(001) Ba2NiO4 surface in I4/mmm, tetragonal, 6.4 Å film by hybrid DFT (HSE06) (remark: doubtful: the average over energy may be far from the value at the Fermi level itself, and can even change the other way) -> density of states within about 0.2 eV of the Fermi level 0.522 states/eV per atom
(110) Ru4Sc3V surface in P4/mmm, tetragonal, 10.9 Å film by DFT (PBEsol) -> work function 4.1 eV
SrZn5 in P6/mmm, hexagonal, In substituting for Zn (6-fold site), 1 in 30 by DFT (r2SCAN) -> substitution energy 0.2 eV
YCo2Zn in R3m, (11-20) surface, 6.0 Å film by hybrid DFT (HSE06) -> net magnetic moment 0.8 μB per atom
(11-20) AgCuF6 surface in R-3, rhombohedral, 5.2 Å film by hybrid DFT (HSE06) (remark: doubtful: it includes the strain energy of another functional's geometry) -> surface energy 0.4 J/m²
AsPt5Zr in P4/mmm, tetragonal, neutral Pt interstitial, 28-atom cell by DFT (r2SCAN) -> largest shift of a host atom 0.174 Å
(100) Pt4Rh3Ru2 surface in C2/m, monoclinic, 21.8 Å film by r2SCAN+SOC -> work function 5.0 eV
GaIn5Sb6 in P2, monoclinic, neutral In-site vacancy (site 1 of 3), 24-atom cell, from the pure elements by PET-MAD-S 1.6 (machine-learned potential) -> formation energy 2.7 eV
Br3K2Tl in Immm, orthorhombic by DFT (PBEsol) -> volume 35 Å³ per atom
(101) CaGeTa surface in P4/nmm, tetragonal, 10.8 Å film by DFT (PBEsol) -> calculated band gap 0.0 eV
(110) AuTiZn2 surface in F-43m, cubic, 4.4 Å film by DFT-LDA -> density of states within about 0.2 eV of the Fermi level 0.955 states/eV per atom
AsF6K in C2/m, monoclinic by DFT (PBEsol) (remark: without LO-TO splitting) -> highest zone-center phonon frequency 670 cm⁻¹ [lab value: AsF6K (R-3): highest zone-centre phonon = 703 cm⁻¹ (powder, infrared absorption)]
AuCa2Ga in Fm-3m, cubic by MACE-MPA-0 (machine-learned potential) (remark: without LO-TO splitting) -> highest zone-center phonon frequency 171 cm⁻¹
MgTe in R-3m, rhombohedral, two-dimensional (2D) nanosheet, 4 layers by rMS-RPBEl -> electron affinity 2.9 eV
Cs2LuAgBr6 in Fm-3m, neutral O interstitial, 30-atom cell by DFT (r2SCAN) -> largest shift of a host atom 0.806 Å
TiS in P63/mmc, Co substituting for Ti, 1 in 18 by HSEsol (remark: doubtful: the cells may be in different spin or electronic states, so their differences needn't come from the stated change) -> net spin moment of the cell 4.922 μB
(11-20) Be6NiZn surface in R-3m, rhombohedral, 5.5 Å film by DFT (r2SCAN) -> mean distance to the nearest neighbour 2.208 Å, distance between the film's outermost nuclei 4.405 Å, shortest distance between two atoms 2.153 Å
HgPb2S3 in C2/m, monoclinic by DFT (r2SCAN) (remark: doubtful) -> hole mass (harmonic mean over directions) 0.393 m_e
O3Sn2Sr in Cmcm, orthorhombic by DFT (r2SCAN) -> formation energy -2.0 eV per atom
MgSc3SnZr3 in Pm, monoclinic by HISS -> density of states within about 0.4 eV of the Fermi level 0.867 states/eV per atom, energy of mixing from MgZr6Sn and MgSc6Sn in the P-6m2 structure 39.61 meV/atom
InRh4Ti3 in C2/m, monoclinic by DFT (r2SCAN) -> density of states within about 0.4 eV of the Fermi level 0.720 states/eV per atom
(10-10) AlRuZr surface in P-62m, hexagonal, 14.7 Å film by HSE12s -> density of states within about 0.2 eV of the Fermi level 0.526 states/eV per atom
Bi3S4 in R-3m, rhombohedral, Se substituting for S (3-fold site), 1 in 16 by r2SCAN+D3(BJ) -> substitution energy 0.0 eV
Ca2Pt4NiGe3 in P-4m2, neutral Ge-on-Pt antisite (site 3 of 3), 30-atom cell, from the pure elements by hybrid DFT (HSE06) (remark: doubtful: it includes the strain energy of another functional's geometry) -> formation energy 1.0 eV
SeTe2 in P6_3mc, hexagonal by rVV10 -> calculated smallest direct gap 0.375 eV
Ga8N3P3Sb2 in Pm, monoclinic by DFT (PBEsol) -> density of states within about 0.4 eV of the Fermi level 0.087 states/eV per atom
α-Ga4GeO8 in C2/m, Mo substituting for Ga (4-fold site), 25% Mo by DFT (r2SCAN) -> lattice constant a 12.08 Å, lattice constant b 2.907 Å, lattice constant c 9.867 Å, mean distance from the doped site to its 4 nearest neighbours 1.996 Å, change in volume per atom 0.911 %
Ti2WAl in P4/mmm, (110) surface, 11.4 Å film by DFT (PBEsol) -> work function 4.6 eV
ordered Hf0.25Zr0.75S0.25Te1.75 in P3m1, trigonal, Y substituting for Hf, 1 in 4 by r2SCAN+D3(BJ) -> density of states within about 0.4 eV of the Fermi level 0.196 states/eV per atom
AsIn2La5 in I4/mcm, tetragonal, Sb substituting for As, 1 in 4 by MACE-MPA-0 (machine-learned potential) -> substitution energy 0.0 eV
AlCoCuNi in Pmmm, orthorhombic by HSE03 -> calculated band gap 0.0 eV
α-Cl3Gd2N by DD-RSH-CAM -> calculated widest gap near the Fermi level 5.168 eV, calculated gap between filled and empty levels 5.168 eV, largest spin moment on one atom 6.996 μB